Computed values

- Si$_3$Ge in P$\bar{4}$m2, #115: r2SCAN+rVV10 theoretical electronic band gap 0.51 eV
- Pb$_2$ZrHfO$_6$ in Pm, #6: HSE06@PBE theoretical electronic band gap 3.74 eV
- RbC$_8$ in P6/mmm, #191, under biaxial strain of +3% in the (0001) plane: GGA-PBEsol theoretical electronic band gap 0.00 eV [experiment: unstrained RbC8 (phase not stated): band gap 0 eV (a metal, no gap)]
- GaAlN$_2$ in P3m1, #156, under biaxial strain of -1.6% in the (10$\bar{1}$0) plane: HSE06@PBE theoretical electronic band gap 4.01 eV
- 6H-ZnS in P6$_3$mc, #186, P63mc configuration 2 prior to optimization: HSE theoretical electronic band gap 3.42 eV [experiment: band gap 3.84 eV (6H)]
- CsKClI in R3m, +3.38% shear strain between [1-100] and [0001]: HSE06@PBE theoretical electronic band gap 4.70 eV
- tetragonal PbTiO3 in P4mm, -1% biaxial strain in the (001) plane: GW (G0W0 from LDA) theoretical electronic band gap 3.51 eV
- ScLuO$_3$ in P3m1, #156: GW (G0W0 from PBE) (remark: doubtful) theoretical electronic band gap 4.39 eV
- cubic CdTe, +1% strain applied along the [111] axis: GGA-PBEsol theoretical electronic band gap 0.61 eV [experiment: unstrained CdTe (sphalerite, F-43m): band gap 1.5 eV (at Γ)]
- CaAlMn$_2$Bi$_4$ in Pmm2, #25, lattice fixed to that of CaMgMn$_2$Bi$_4$: r²SCAN theoretical electronic band gap 0.00 eV
- Ta$_2$Nb$_3$N$_5$ in P$\bar{6}$m2, #187: PW91 theoretical electronic band gap 0.00 eV
- In3AlGaAs5 in Cm, -1% uniaxial strain along [010]: DFT-LDA theoretical electronic band gap 0.00 eV
- Hg2Cd2SeSTe2 in Pmm2, on the lattice of Hg2Zn2SeSTe2: DFT-LDA theoretical electronic band gap 0.00 eV
- ScPb$_2$NbO$_6$ in P4/mmm, #123: HSE theoretical electronic band gap 2.36 eV [experiment: ScPb2NbO6 (alloy, Pm-3m): band gap 3.2 eV (optical absorption edge)]
- InAl$_3$Sb$_4$ in Pmm2, #25: GW (G0W0 from PBEsol) theoretical electronic band gap 1.22 eV
- CdSnO$_2$ in P2$_1$/m, #11: r²SCAN theoretical electronic band gap 0.74 eV
- Cd$_6$HgTe$_7$ in R3m, #160: DFT-LDA theoretical electronic band gap 0.40 eV
- SnSe, sheet: HSEsol theoretical electronic band gap 2.86 eV
- Pb2ZrSnSe6 in Cm, +1.5% shear strain between [100] and [010]: PBE0@PBE theoretical electronic band gap 2.04 eV
- LiBSTe in Pmm2, #25: LAK theoretical electronic band gap 0.00 eV
- InHF2 in P4/mmm, -1.6% biaxial strain in the (001) plane: HSE06@PBE theoretical electronic band gap 2.45 eV
- Sn$_2$Si$_4$C$_3$Ge$_3$ in Cm, #8, under biaxial strain of -1.2% in the (010) plane: GGA-PBEsol theoretical electronic band gap 0.00 eV
- Cd$_2$Zn$_3$S$_3$Se$_2$ in R3m, #160: PBE+D3 theoretical electronic band gap 0.85 eV
- Zr$_2$TiNiSi$_4$ in Pm, #6, -3% [010] uniaxial strain, lateral dimensions fixed: GGA-PBE theoretical electronic band gap 0.00 eV
- Pt$_7$PdGeSi$_7$ in Pm, #6, +1.5% [001] uniaxial strain, lateral dimensions fixed: r²SCAN theoretical electronic band gap 0.00 eV
- VAsBr in P3m1, #156, +2% strain applied along the [1$\bar{1}$00] axis: optB88-vdW theoretical electronic band gap 0.00 eV
- Rb$_3$K$_3$Ag$_2$O$_2$ in P$\bar{4}$m2, #115: PBE0@PBE theoretical electronic band gap 2.21 eV
- Al$_4$SbAs$_3$ in P$\bar{4}$3m, #215, +2.25% biaxial strain parallel to (001), zero out-of-plane strain: GGA-PBE theoretical electronic band gap 0.60 eV
- α-cristobalite-like CO2 in P41212, -3.6% biaxial strain in the (001) plane: r²SCAN theoretical electronic band gap 7.43 eV
- Sr$_2$NBr in R$\bar{3}$m, #166: r²SCAN theoretical electronic band gap 2.27 eV
- In$_2$Ga$_2$SSe$_3$ in P3m1, #156: HSE theoretical electronic band gap 1.40 eV
- α-Si3N4 in P31c, +1.5% shear strain between [11-20] and [0001]: GGA-PBE theoretical electronic band gap 4.64 eV [experiment: unstrained Si3N4 (P31c): optical gap 5.6 eV (powder, diffuse reflectance edge)]